Computed values

Measurements on unstrained VPt2 (Immm) find a volume of 14.39 Å³/atom (diffraction). At the MEAM (force field) level, MoPt2-type VPt2 in Immm (-1.5% biaxial strain in the (010) plane) shows a volume of 14.2 Å³/atom.
At the DFT (PBEsol) level, the magnesium zinc mercury oxide MgZnHgO₃ in No. 10 (-2% [001] uniaxial strain) shows a volume of 11.8 Å³/atom.
Experiment gives unstrained V3Sn (Pm-3n) a volume of 14.99 Å³/atom (diffraction). At the hybrid DFT (HSE06) level, A15 V3Sn in Pm-3n (-1.5% uniaxial strain along [110]) shows a volume of 14.8 Å³/atom.
According to optB88-vdW, the lead cadmium tin telluride Pb₂CdSnTe₄ in No. 99 (-1.6% equibiaxial strain in (110)) has a volume of 33.3 Å³/atom.
At the hybrid DFT (HSE06) level, Zr2AuP in Amm2 shows a volume of 18.7 Å³/atom.
According to DFT (PBEsol), Ge4RuP4 in P1 has a volume of 17.9 Å³/atom.
Experiment gives unstrained NbB (Cmcm) a volume of 11.39 Å³/atom (diffraction). At the AM05 level, CrB-type niobium monoboride in No. 63 (-0.8% equibiaxial strain in (001)) shows a volume of 11.0 Å³/atom.
Experimentally, PtP2 (Pa-3) has a volume of 15.40 Å³/atom (diffraction). At the DFT (r2SCAN) level, pyrite-type platinum diphosphide in No. 205 shows a volume of 15.6 Å³/atom.